Task: estimate the r2SCAN+U result for FeP3O9 in Cc.
Answer: mean atomic volume 12.3 A^3/atom
In experiments on it, the volume is 12.08 Å³/atom (diffraction).

Task: estimate the r2SCAN+rVV10 result for V2O5 in Pnma.
Answer: mean atomic volume 14.4 A^3/atom
Measurements on V2O5 (Pmmn) find a volume of 12.80 Å³/atom (292 K, diffraction).

Task: estimate the r2SCAN result for Mo2 N6 Sr3 in #44.
Answer: mean atomic volume 16.0 A^3/atom

Task: estimate the r2SCAN result for O4 Pb2 Ti1 in #62.
Answer: mean atomic volume 17.8 A^3/atom

Task: estimate the r2SCAN result for glaserite-type Rb<sub>3</sub>NaRu<sub>2</sub>O<sub>8</sub>.
Answer: mean atomic volume 17.9 A^3/atom

Q: What does r2SCAN give for As1 Ca1 Li1 in #62?
A: The mean atomic volume is 20.5 A^3/atom.

Task: estimate the r2SCAN result for In4 O9 Sc2 in #165.
Answer: mean atomic volume 12.4 A^3/atom

Task: estimate the r2SCAN+rVV10 result for As1 Bi1 Te3 in #11.
Answer: mean atomic volume 32.8 A^3/atom